Simulation summary

crystal, space group, case, theory, remark, result, measured
MnFeNi₂, Pmmm, -, PET-OMat-S (machine-learned potential), doubtful: it relaxed to a cell whose proportions differ from the given one's by over 8%, volume per atom 11.7 Å^3/atom, -
Cu₂O, Fm3̄m, -, GGA-PBE, -, crystal density 6.870 g/cm^3; mean NN distance 2.240 Å; unit-cell parameter a 5.172 Å; average distance from the O site to its 8 nearest neighbors 2.240 Å, "Cu2O (cuprite, Pn-3m): density = 6.1 g/cm³ (specific gravity)"
Fe₂Co₇Pt, P3m1, -, r²SCAN, -, magnetization M 1.84 μB per atom, -
Mg₅CdO₆, P2/m, -, GGA-PBE, -, average distance from the Cd site to its 6 nearest neighbors 2.299 Å, -
Ni₂ReSn, Fm3̄m, -, GGA-PBE, -, density of electronic states g(E) within roughly 0.2 eV on either side of the Fermi level 0.975 states/eV per atom; mean Fermi velocity ⟨v_F⟩ 2.444 10⁵ m/s; degree of spin polarisation around E_F -9.52 %; largest atomic spin magnetic moment 1.099 μ_B, -
InSc₂AlO₆, R3, -, MACE-MPA-0 (machine-learned potential), -, volume per atom 11.4 Å^3/atom, -
CsPbCl₂Br, P4/mmm, -, GGA-PBE, -, calculated minimum vertical band gap 1.891 eV, "CsPbCl2Br (alloy, Pnma): band gap = 2.88 eV"
Al2SeS, P-3m1, on the lattice of Ga2SeS, PBE+D3(BJ), -, mean NN distance 2.392 Å; average distance from the Al site to its 4 nearest neighbors 2.434 Å, -
NaCa₂Nb₃O₁₀, P4/mmm, -, GGA-PBEsol, -, calculated bandgap 1.57 eV, -
CaIn, Pm3̄m, uniaxial strain ∥ [111]: -1%, r²SCAN, -, volume per atom 28.3 Å^3/atom, -
Ga3AlAs2Bi2, Pm, -1% biaxial strain in the (001) plane, GGA-PBE, -, unit-cell parameter a 7.377 Å; b-axis lattice constant 4.258 Å; unit cell dimension c 7.538 Å; crystal density 5.965 g/cm^3; mean NN distance 2.565 Å; minimum distance from Al to its nearest neighbors 2.554 Å, -
WS₂, -, "ultrathin sheet, uniaxial strain of +1.5% parallel to the shortest primitive vector", GFN1-xTB (tight binding), -, calculated bandgap 0.00 eV, -
Ga₅AlN₆, R3, -, PET-OMat-S (machine-learned potential), -, C44 99.70 GPa; Poisson's ratio (Hill) 0.227; Vickers hardness (empirical model) 17.30 GPa; polycrystalline longitudinal sound velocity 7.678 km s⁻¹; polycrystalline transverse sound velocity 4.563 km s⁻¹; θ_D^el 665.3 K, -
CdZnS₂, P4̄m2, -, DFT-LDA, -, calculated minimum vertical band gap 1.360 eV, -
MgZn2O3, P-3m1, -, rigid-ion Morse (force field), -, volume per atom 9.2 Å^3/atom, -
TlAlTi2S6, Pmm2, -, PET-OMat-S (machine-learned potential), doubtful: it relaxed to a cell whose proportions differ from the given one's by over 8%, lowest zone-center optical phonon frequency (negative if imaginary) 24.98 1/cm, -
Sc₃C₂I, P3̄m1, -, GGA-PBE, -, formation enthalpy -0.74 eV per atom, -
rutile TiO2, P42/mnm, +2.4% biaxial strain in the (110) plane, GGA-PBE, -, unit-cell parameter a 4.683 Å; unit cell dimension c 3.036 Å; crystal density 3.985 g/cm^3; mean NN distance 1.986 Å; minimum distance from Ti to its nearest neighbors 1.972 Å; d_max from Ti to its first coordination shell 2.064 Å, "unstrained TiO2 (rutile, P42/mnm): a = 4.584, c = 2.953 Å, density = 4.26 g/cm³ (specific gravity)"
tetragonal rutile SnO₂, -, +2% (001) biaxial strain, PBEsol+D3(BJ), -, calculated minimum vertical band gap 0.448 eV, SnO2 (P42/mnm): band gap = 3.5 eV (n-type electrode)
beta-PbO₂, -, uniaxial strain ∥ [110]: -0.8%, PET-OMat-S (machine-learned potential), without LO-TO splitting, highest-frequency Γ mode without LO–TO splitting 579 1/cm, unstrained PbO2 (P42/mnm): highest zone-centre phonon = 653 cm⁻¹ (Raman)
MgCd₄O₅, P6₃mc, "[112̄0], [0001] shear strain component = +2.4%", PET-MAD-S 1.6 (machine-learned potential), -, strain energy 0.464 meV per atom; shear component of the stress tensor 0.406 GPa, -
Hg2Zn6S7Se, P3m1, -, PBE+U, -, calculated minimum vertical band gap 0.848 eV, -
SrPbZrTiO₆, Pmm2, uniaxial strain ∥ [001]: -1.5%, HSE, -, calculated bandgap 3.71 eV, -
zincblende SiSn, -, -, DFT-LDA, -, calculated bandgap 0.60 eV, -
Ga2TeSe, R3m, +2% biaxial strain in the (0001) plane, SevenNet-0+D3(BJ) (machine-learned potential), without LO-TO splitting, highest-frequency Γ mode without LO–TO splitting 257 1/cm, -
Te₆O₁₁Br₂, Cmcm, "[001], [010] shear strain component = +1.5%", r²SCAN, -, electron band mass 0.93 m₀, -
VNbN, P3m1, -, GGA-PBEsol, -, density of electronic states g(E) within roughly 0.2 eV on either side of the Fermi level 0.476 states/eV per atom; mean Fermi velocity ⟨v_F⟩ 4.609 10⁵ m/s, -
TaCrN₂, P6̄, -, AM05, doubtful: it includes the strain energy of another functional's geometry, formation enthalpy -0.73 eV per atom, -
rhombohedral LiNbO₃, R3c, -, GGA-PBE, -, calculated minimum vertical band gap 3.574 eV, "smallest direct gap = 4.0 eV (single crystal, 298 K, direct transition)"
Sc₅YN₆, C2/m, -, RPBE, doubtful: it includes the strain energy of another functional's geometry, formation enthalpy -1.65 eV per atom, -
YLuAl₂O₆, P3̄m1, -1.2% (0001) biaxial strain, MACE-MPA-0 (machine-learned potential), -, strain energy 2.261 meV per atom; average in-plane stress (tensile positive) -2.604 GPa, -
Sr₂HfSnO₆, P4/mcc, -, GGA-PBEsol, -, formation enthalpy -2.88 eV per atom, -